DFT (PBEsol) run on CdLa2Pd2 in P4/mbm, #127 finished: density of states N(E) averaged over approximately E_F ± 0.4 eV = 0.648 states/eV per atom
LDA (VWN) run on HfTiSe4 in P-3m1 finished: density of states N(E) averaged over approximately E_F ± 0.4 eV = 0.306 states/eV per atom
optB88-vdW run on NbSSe3W in Pmm2, #25 (remark: doubtful: the cells may differ in a second way, such as a distortion that only some of them made, so their differences needn't come from the stated change) finished: density of states N(E) averaged over approximately E_F ± 0.4 eV = 0.426 states/eV per atom
DFT (PBE) run on Ge2MoSi2W in P4mm, #99 finished: density of states N(E) averaged over approximately E_F ± 0.4 eV = 0.199 states/eV per atom
LAK run on YFe3 in R-3m finished: density of states N(E) averaged over approximately E_F ± 0.4 eV = 0.639 states/eV per atom, spin polarisation in the vicinity of the Fermi level = -56.27 %, maximum local spin moment = 2.694 μB; vs measured: ordered moment 1.77 μB (polycrystal, for Fe, 2 K, mean over Fe sites)
r2SCAN meta-GGA run on fluorite-type PtSn2, point defect v_Pt×, 24-atom supercell (remark: doubtful) finished: density of states N(E) averaged over approximately E_F ± 0.4 eV = 0.313 states/eV per atom
r2SCAN meta-GGA run on CGeSi2 in P-4m2, #115, point defect B_C, 25% B-doped finished: density of states N(E) averaged over approximately E_F ± 0.4 eV = 0.201 states/eV per atom
SCAN run on CaIn2 in P6_3/mmc, #194, point defect Sc_Ca, 1 out of 12 finished: density of states N(E) averaged over approximately E_F ± 0.4 eV = 0.222 states/eV per atom
r2SCAN meta-GGA run on Pt2SSeTe2 in Pm, #6, point defect Se_i×, 24-atom supercell finished: density of states N(E) averaged over approximately E_F ± 0.4 eV = 0.367 states/eV per atom
DFT-LDA run on SSeSn2Te2 in P3m1, #156 finished: density of states N(E) averaged over approximately E_F ± 0.4 eV = 0.392 states/eV per atom
PW91 run on VWTa2Ge2Si6 in I4mm finished: density of states N(E) averaged over approximately E_F ± 0.4 eV = 0.293 states/eV per atom
DFT (PBEsol) run on C2N2Nb3Ti in P3m1, #156, point defect Hf_Nb (site 5 of 6), 16.7% Hf-doped finished: density of states N(E) averaged over approximately E_F ± 0.4 eV = 0.556 states/eV per atom
DFT (PBE) run on AgSe3 in Im-3m, #229 (remark: doubtful) finished: density of states N(E) averaged over approximately E_F ± 0.4 eV = 0.486 states/eV per atom
DFT (PBE) run on Sr3Ca5 in I4/mmm finished: density of states N(E) averaged over approximately E_F ± 0.4 eV = 1.232 states/eV per atom, shear modulus (VRH average) = 7.15 GPa, Hill-averaged Young's modulus = 18.46 GPa, enthalpy of mixing ΔH_mix with respect to pure Fm-3m strontium and Fm-3m calcium = 19.14 meV atom⁻¹, Poisson's ratio (Voigt–Reuss–Hill average) = 0.291, polycrystalline longitudinal sound velocity = 3.433 km s⁻¹
DFT (PBEsol) run on Mo5W in P4/mmm, #123 finished: density of states N(E) averaged over approximately E_F ± 0.4 eV = 0.603 states/eV per atom
DFT (PBEsol) run on CuO in P4_2/mmc, #131, point defect H_O, 1 out of 16 finished: density of states N(E) averaged over approximately E_F ± 0.4 eV = 0.519 states/eV per atom